Simulation summary

compound; space group; case; theory; remark; result; experimental value
(112̄0)-oriented hexagonal ordered Ta₀.₅Nb₀.₅C surface; P6̄m2; 7.4 Å film; GGA-PBEsol; -; workfunction 4.19 eV; -
(100)-oriented tetragonal CaCoNiAs₂ surface; I4̄m2; 8.0 Å film; GGA-PBEsol; -; magnetization M 0.04 μB/atom; -
graphite (carbon); P6₃/mmc; freestanding sheet, 2 layers; r2SCAN meta-GGA; doubtful; workfunction 4.35 eV; C (graphene, P63/mmc): work function = 4.31 eV (monolayer, film, 300 K, scanning Kelvin probe microscopy with gold-calibrated tip)
trigonal ordered CdS₀.₅Se₀.₅; P3m1; point defect As_Se (site 1 of 3), 1 in 9; r2SCAN meta-GGA; -; "unit-cell parameter a 4.235 Å; c-axis lattice parameter 20.95 Å; ⟨d⟩ from the doped site to its 4 NNs 2.594 Å; relative change in volume per atom -0.086 %"; -
trigonal ordered W₀.₅Mo₀.₅Se₁.₅Te₀.₅; P3m1; point defect In_Mo (next to 6 Se), 25% In; PBE+D3(BJ); -; calculated energy of the lowest unoccupied state relative to the highest occupied state 0.000 eV; -
MnFeNi; I4mm; (110) surface, 6.9 Å film; GGA-PBEsol; -; "average nearest-neighbor distance 2.376 Å; slab thickness between the outermost nuclei 5.511 Å; separation of the closest pair of atoms 2.314 Å"; -
4H-SnS2; P63mc; sheet, 3 layers; HSE06@PBE; -; IP 7.20 eV; SnS2 (P-3m1): ionisation energy = 6.44 eV (single crystal, 300 K, slight surface contamination, possible band bending, XPS)
trigonal CSi₇; P3m1; -; GGA-PBE; doubtful: it includes the strain energy of another functional's geometry; ΔHf 0.24 eV per atom; -